Simulation summary

ZrVRu₂ (P4/mmm, no. 123) by PBEsol+DMFT -> highest long-lived on-site d-electron moment in the paramagnetic (PM) phase 0.729 Bohr magnetons, largest unscreened (instantaneous) d-shell local moment 2.009 Bohr magnetons, m*/m_band 1.515
CaC2N2Se2 (C2/c), +2.4% uniaxial strain along [010] by DFT-HSE06 -> softest optical mode frequency at q = 0 (negative if unstable) 44.74 cm^-1
Pb2SbI (R-3m) by DFT-HSE06 -> volume per atom 36.2 Å³/atom
MgZn₃Se₂Te₂ (P3m1, no. 156) by DFT-PBEsol (remark: doubtful) -> one-third of the trace of the high-frequency dielectric tensor 7.470, polarization-averaged long-wavelength refractive index 2.733
SrAu₂Ga (R-3m, no. 166) by DFT-PBEsol -> density 9.887 g/cc, mean distance to the closest neighbouring atom 2.808 Å, lattice parameter a 4.495 Å, c-axis length 15.87 Å, mean distance between the gold site and the 6 closest atoms 2.760 Å
SrCa₃Rh₆Zn₂ (R3m, no. 160) by PET-OMat-S (machine-learned potential) -> formation energy -0.42 eV atom⁻¹
Si4GeSn3 (Cm), -3% uniaxial strain along [100] by DFT-r2SCAN -> softest optical mode frequency at q = 0 (negative if unstable) 60.86 cm^-1
In5GaSb6 (C222) by DFT-r2SCAN -> softest optical mode frequency at q = 0 (negative if unstable) 41.12 cm^-1, mean κ_lat (T = 300 K) 11.12 W/mK, average lattice thermal conductivity of the isotopically pure crystal at 300 K 11.17 W/mK
NaLaTi2O6 (C2/m) by DD-RSH-CAM -> calculated minimum direct energy gap 7.150 eV
Fr₂TlGaCl₆ (Fm-3m, no. 225) by PBE0-1/3 -> calculated band gap 4.89 eV
MoV₂TaC₄ (R3m, no. 160) by DFT-PBEsol -> formation energy -0.39 eV atom⁻¹
Y₂Ag₂Te (P-6m2, no. 187) by MACE-MPA-0 (machine-learned potential) -> G_Hill 22.76 GPa, E_VRH 60.47 GPa, second-order elastic constant C11 96.45 GPa, second-order elastic constant C12 53.45 GPa, second-order elastic constant C13 37.94 GPa, second-order elastic constant C33 82.60 GPa
Sc₂InGa₂N₅ (C2/m, no. 12) by DFT-r2SCAN -> average distance from Ga to its 6 nearest neighbors 2.173 Å
MgZn₃SeTe₃ (Pmm2, no. 25) by DFT-r2SCAN -> softest optical mode frequency at q = 0 (negative if unstable) 49.08 cm^-1, one-third of the trace of the high-frequency dielectric tensor 6.745, polarization-averaged long-wavelength refractive index 2.597
La2PtS (R-3m) by DFT-HSE06 -> calculated band gap 0.00 eV
CuAl4Si (R-3m) by DFT-PBEsol -> c-axis resistivity scaling figure of merit (ρ_0λ) 18.45 10⁻¹⁶ Ω m²
Nb₂Cr₃Mo (R-3m, no. 166), (0001) in-plane biaxial strain of +1% by DFT-r2SCAN -> lattice parameter a 5.010 Å, c-axis length 12.20 Å, density 8.220 g/cc, mean distance to the closest neighbouring atom 2.638 Å, shortest Nb–X distance (X in the first shell) 2.922 Å, distance from niobium to the furthest atom in its first coordination sphere 3.081 Å
ScCoMnGe₂ (F222, no. 22) by DFT-r2SCAN -> calculated band gap 0.00 eV
CoNiCu (P3m1, no. 156) by DFT-PBEsol -> magnetization M 0.71 Bohr magnetons per atom
GaAsO₄ (gallium arsenate) (I4₁/amd, no. 141) by SevenNet-0 (machine-learned potential) -> formation energy -1.32 eV atom⁻¹ [experiment: GaAsO4 (P3121): formation enthalpy -240.6 kcal/mol, or -1.739 eV/atom (298 K)]
ZnCd₂Hg₃Te₆ (P3m1, no. 156) by PET-MAD-S 1.6+D3(BJ) (machine-learned potential) -> second-order elastic constant C44 10.60 GPa, polycrystalline Poisson's ratio ν (Hill average) 0.360, polycrystalline longitudinal sound velocity 2.953 km s⁻¹, transverse sound velocity v_t of the polycrystalline aggregate 1.381 km s⁻¹, Debye temperature Θ_D from the average sound velocity 143.5 K
Tl₂PdHgCl₆ (C2/m, no. 12) by DFT-r2SCAN -> calculated band gap 1.64 eV
Al₃As₂Sb (P3m1, no. 156), at a pressure of 4 GPa by DFT-HSE06 -> calculated band gap 1.14 eV
NbIr (P4/mmm, no. 123), -1.5% [100] uniaxial strain, lateral dimensions fixed by DFT-r2SCAN (remark: without LO-TO splitting) -> highest phonon wavenumber at q = 0 (without LO–TO splitting) 212 cm^-1
CaNbVO₆ (Cm, no. 8) by evGW0@PBEsol -> calculated band gap 5.21 eV
BePb₃S₂Te₂ (R3m, no. 160) by DFT-PBEsol (remark: doubtful) -> one-third of the trace of the high-frequency dielectric tensor 11.12, polarization-averaged long-wavelength refractive index 3.334
V2Tl (I4/mmm), on the lattice of Nb2Tl by optB88-vdW -> calculated band gap 0.00 eV
PdSb₂ (palladium diantimonide) (Pnnm, no. 58), uniaxially strained by +2.4% along [010] by DFT-r2SCAN -> volume per atom 24.2 Å³/atom [experiment: unstrained PdSb2 (Pa-3): volume 22.45 Å³/atom (diffraction)]
RhNi₂Zn₃ (P4/mmm, no. 123) by TM -> volume per atom 12.1 Å³/atom
YCuTeS (Cm, no. 8) by DFT-r2SCAN -> bulk modulus B 64 GPa
MgZn2Ga3 (Cmmm) by PET-OMat-S (machine-learned potential) (remark: without LO-TO splitting) -> highest phonon wavenumber at q = 0 (without LO–TO splitting) 216 cm^-1
rocksalt scandium phosphide (Fm-3m, no. 225) by optB88-vdW -> volume per atom 18.7 Å³/atom [experiment: volume 18.74 Å³/atom (diffraction)]